Simulation summary

compound; space group; method; computed smallest valence-to-conduction band separation at the same k-point [eV]; computed band gap with SOC [eV]; experiment
RbCaF3; Pm-3m, cubic; DFT-HSE06; 8.82; 8.67; band gap = 10.9 eV